Computed values

1. GeSnSe2 (P4/mmm): r²SCAN computed band gap 0.0 eV
2. B5PAs3Sb (R3m): r2SCAN0 computed band gap 2.0 eV
3. K2S2O5 (P21/m), -0.75% biaxial strain in the (001) plane: HSE06 computed band gap 4.9 eV
4. AlCo2Cu (Fmmm): HISS (remark: doubtful: the cell isn't fully relaxed) computed band gap 0.0 eV
5. Al3Hf2Ir3Mg3Ti (Imm2), biaxial ε∥ = +1.5%, (001) plane: HSE06 computed band gap 1.5 eV
6. K2YO6I (Fm-3m): HSE06 computed band gap 4.4 eV
7. ordered Cd0.25Zn0.75O (P-4m2), keeping the MgZn3O4 lattice: PBE0 computed band gap 2.6 eV [experiment: Cd0.25Zn0.75O (alloy, P63mc): band gap = 2.46 eV (film, near-band-edge luminescence)]
8. La3Si2N3O4 (I-4m2): HISS+SOC computed band gap 2.8 eV
9. ordered Al0.5In0.5GaO3 (Cm): HSE06+D3(BJ) computed band gap 4.2 eV
10. O4TeZn (P2/c), +3.6% biaxial strain parallel to (010), zero out-of-plane strain: optB88-vdW computed band gap 0.8 eV
11. Zr2VRe (R-3m): HSEsol computed band gap 0.0 eV
12. Au2BrCs3 (Immm), at a pressure of 4 GPa: LDA computed band gap 0.8 eV
13. AgBr (silver(I) bromide) (F-43m): r2SCAN+D3(BJ) computed band gap 1.5 eV [experiment: AgBr (Fm-3m): band gap = 2.5 eV (powder, UV-vis diffuse reflectance)]
14. Rb2SbF5 (rubidium pentafluoroantimonate) (Cmcm): GW (G₀W₀@r2SCAN) computed band gap 7.9 eV
15. tetragonal scheelite BiVO4 (I41/a), +2% uniaxial strain along [001]: evGW0@r2SCAN computed band gap 3.8 eV
16. GaLi2Mg2O6Tl (C2), +1.5% biaxial strain parallel to (001), zero out-of-plane strain: HSE06 computed band gap 3.0 eV